La3Mo2N3O4 (space group I-4m2)
functional: PET-OMAD-S (machine-learned potential)
remark: without LO-TO splitting
highest zone-center phonon: 717 cm-1

tetragonal TaCu (space group P4/nmm, #129)
functional: PET-OMat-S (machine-learned potential)
remark: without LO-TO splitting
highest zone-center phonon: 198 cm-1

Ga4PAs2Sb (space group Pm)
functional: GFN1-xTB (tight binding)
remark: without LO-TO splitting
highest zone-center phonon: 294 cm-1

LaH2F (space group P6/mmm), +1.6% uniaxial strain along [11-20]
functional: DFT (PBEsol)
remark: without LO-TO splitting
highest zone-center phonon: 1116 cm-1

trigonal K2Pb2PSb (space group P3m1, #156)
functional: PET-MAD-S 1.6 (machine-learned potential)
remark: without LO-TO splitting
highest zone-center phonon: 238 cm-1

hexagonal close-packed zirconium, -3% biaxial strain in the (10-10) plane
functional: EAM (force field)
remark: without LO-TO splitting
highest zone-center phonon: 188 cm-1

chalcopyrite AIS (space group I-42d, #122)
functional: DFT (PBEsol)
remark: without LO-TO splitting
highest zone-center phonon: 312 cm-1

orthorhombic TiNbSi2 (space group Pmm2, #25)
functional: PET-OMat-S (machine-learned potential)
remark: without LO-TO splitting
highest zone-center phonon: 405 cm-1

2H-niobium disulphide, at 6 GPa
functional: GFN1-xTB (tight binding)
remark: without LO-TO splitting
highest zone-center phonon: 387 cm-1
experiment: NbS2 (3-layer polytype, R3m) at ambient pressure: highest zone-centre phonon = 450 cm⁻¹ (Raman spectroscopy)

hexagonal SiGe (space group P-6m2, #187), -2% uniaxial strain along [11-20]
functional: Tersoff (force field)
remark: without LO-TO splitting
highest zone-center phonon: 505 cm-1
experiment: Si0.5Ge0.5 (diamond-type random alloy, Fd-3m): highest zone-centre phonon = 490 cm⁻¹ (film, 300 K, Raman scattering)

YScN2 (space group P4/mmm)
functional: vdW-DF2
remark: without LO-TO splitting
highest zone-center phonon: 503 cm-1

zirconium monochloride, sheet, -0.8% biaxial strain in its plane
functional: DFT (LDA)
remark: without LO-TO splitting
highest zone-center phonon: 314 cm-1

rhombohedral CdCuSn2O6 (space group R3, #146)
functional: MACE-MPA-0 (machine-learned potential)
remark: without LO-TO splitting
highest zone-center phonon: 552 cm-1

wurtzite gallium(III) arsenide (space group P63mc, #186), -2% biaxial strain in the (10-10) plane
functional: Tersoff (force field)
remark: without LO-TO splitting
highest zone-center phonon: 361 cm-1
experiment: GaAs (P63mc): highest zone-centre phonon = 267 cm⁻¹ (nanostructure, Raman scattering at room temperature)

rhombohedral Al2AsSb (space group R3m, #160), -1.5% biaxial strain in the (0001) plane
functional: PBE+D3
remark: without LO-TO splitting
highest zone-center phonon: 362 cm-1

SnBi2Te4, sheet
functional: DFT (LDA)
remark: without LO-TO splitting
highest zone-center phonon: 150 cm-1

trigonal HfSSe (space group P3m1, #156), +1% uniaxial strain along [11-20]
functional: PET-OMAD-S+D3(BJ) (machine-learned potential)
remark: without LO-TO splitting
highest zone-center phonon: 306 cm-1

HgSb4 (space group P21/c)
functional: DFT (PBE)
remark: without LO-TO splitting
highest zone-center phonon: 163 cm-1

Pt2SeTe, sheet
functional: DFT (LDA)
remark: without LO-TO splitting
highest zone-center phonon: 202 cm-1

cubic LiPbBi (space group F-43m, #216)
functional: DFT (LDA)
remark: without LO-TO splitting
highest zone-center phonon: 170 cm-1

GeBi2Te4, sheet
functional: MACE-MPA-0 (machine-learned potential)
remark: without LO-TO splitting
highest zone-center phonon: 166 cm-1

InGaAl2SbAs3 (space group Amm2)
functional: MACE-MPA-0 (machine-learned potential)
remark: without LO-TO splitting
highest zone-center phonon: 334 cm-1

tetragonal TiGa (space group P4/nmm, #129), on the lattice of TiAl
functional: DFT (LDA)
remark: without LO-TO splitting
highest zone-center phonon: 237 cm-1

rhombohedral InAlPSb (space group R3m, #160), +1% uniaxial strain along [11-20]
functional: MACE-MPA-0+D3(BJ) (machine-learned potential)
remark: without LO-TO splitting
highest zone-center phonon: 426 cm-1